First-principles data

With DFT-HSE06, we obtain for B3N2P (Imm2) a calculated direct band gap of 1.480 eV. With DFT-HSE06, we obtain for Mg2Zn3Te5 (I-4m2) a calculated direct band gap of 2.458 eV. With PBE0, we obtain for SnPtS2Se2 (C2/m) (ε = +1.6% along [001], all other strain components zero) a calculated direct band gap of 2.273 eV. With r2SCAN+D3(BJ)-ATM+SOC, we obtain for Li3Ti3Ir3SnSi2 (Imm2) (+2.25% equibiaxial strain in (100)) a calculated direct band gap of 1.217 eV. With PBEsol+D3(BJ), we obtain for double perovskite MgLa2GeO6 (uniaxial strain ε = +3% along [11-20]) a calculated direct band gap of 3.952 eV. Calculations on MgCdHgS3 (P-4m2) with DFT-HSE06 yield a calculated direct band gap of 1.988 eV. With GFN1-xTB (tight binding), we obtain for TiSi4C5 (I-4) a calculated direct band gap of 1.230 eV. Calculations on AgAl3As2Te2 (P-4m2) (+1.6% equibiaxial strain in (100)) with DFT-PBEsol yield a calculated direct band gap of 0.654 eV. Calculations on Ba2ZrPtO6 (Fm-3m) with TASK yield a calculated direct band gap of 2.088 eV. Calculations on CsAg2Cl3 (Immm) with DFT-HSE06 yield a calculated direct band gap of 3.652 eV. Calculations on Mg2Cd3S5 (R3m) with DFT-HSE06 yield a calculated direct band gap of 2.716 eV. With AM05, we obtain for AlBNP (P3m1) (+1.5% equibiaxial strain in (0001)) a calculated direct band gap of 1.238 eV. Experimentally, MgSe (F-43m) has a band gap of 4.05 eV (zinc blende, 300 K). With DFT-HSE06, we obtain for zinc-blende MgSe (F-43m) a calculated direct band gap of 3.627 eV. With HLE17, we obtain for VMnAl2 (F-43m) (uniaxial strain ε = -2% along [110]) (remark: doubtful: the gap is so narrow that the bands may be crossed or inverted) a calculated direct band gap of 0.324 eV. With DFT-HSE06, we obtain for PbZn3SSe3 (Pmm2) a calculated direct band gap of 2.188 eV. Calculations on Li5PS (P4/mmm) (uniaxial strain ε = -0.8% along [001]) with DSH yield a calculated direct band gap of 3.387 eV. Calculations on SrY2Se4 (Fd-3m) with B1WC yield a calculated direct band gap of 3.199 eV. Calculations on CdHg2Zn2Se5 (R3m) (on the lattice of CdHg2Zn2S5) with DFT-r2SCAN yield a calculated direct band gap of 0.434 eV. With DFT-HSE06, we obtain for HgGa4Sb4Te (R3m) (uniaxial strain ε = -1% along [11-20]) a calculated direct band gap of 0.473 eV, a strain-induced change in total energy of 0.753 meV atom⁻¹ and a tension-positive uniaxial stress of -0.807 GPa. With DFT-HSE06, we obtain for CdMg2O3 (P3m1) a calculated direct band gap of 2.511 eV. With HSEsol+SOC, we obtain for TiSnPtS6 (R3) (+2.4% biaxial strain in the (0001) plane, other dimensions held) a calculated direct band gap of 1.581 eV. With DFT-HSE06, we obtain for CdSnSSe (P-6m2) (keeping the CdPbSSe lattice) a calculated direct band gap of 0.544 eV. Calculations on K2ZnPbO4 (P2/m) with DFT-HSE06 yield a calculated direct band gap of 2.803 eV. With DFT-HSE06, we obtain for In2ZrF6 (P-3m1) (-2.4% equibiaxial strain in (0001)) a calculated direct band gap of 4.397 eV. With DFT-HSE06, we obtain for CdSb2 (I4122) (+1.5% biaxial strain in the (110) plane, other dimensions held) a calculated direct band gap of 0.669 eV. With DD-RSH-CAM, we obtain for LiBGeO4 (I-4) (on the lattice of LiBSiO4) a calculated direct band gap of 9.706 eV. Calculations on Cd4HgSeTe4 (I-4) (-2.4% uniaxial strain along [110]) with r2SCAN0+SOC yield a calculated direct band gap of 1.755 eV, a strain-induced change in total energy of 2.109 meV atom⁻¹ and a tension-positive uniaxial stress of -0.823 GPa. Calculations on ZnInAlS4 (I-4) (-3% equibiaxial strain in (100)) with DFT-HSE06 yield a calculated direct band gap of 3.218 eV, a strain-induced change in total energy of 8.785 meV atom⁻¹ and a ⟨σ∥⟩ (tension positive) of -2.129 GPa. Calculations on TiSi3O8 (Cmmm) with BLYP yield a calculated direct band gap of 1.752 eV. As measured, Ba3Lu4O9 (R3) has a band gap of 5.64 eV (powder, diffuse reflectance). With DFT-HSE06, we obtain for Ba3Lu4O9 (R32) a calculated direct band gap of 4.700 eV. In experiments on MgZnO2 (alloy, P63mc), the band gap is 4.5 eV (film). Calculations on MgZnO2 (P-4m2) (biaxially strained by +2% in the (001) plane, cell otherwise fixed) with HLE17 yield a calculated direct band gap of 3.138 eV. With WC, we obtain for BaSrCa2Sb2O (I4mm) a calculated direct band gap of 0.614 eV.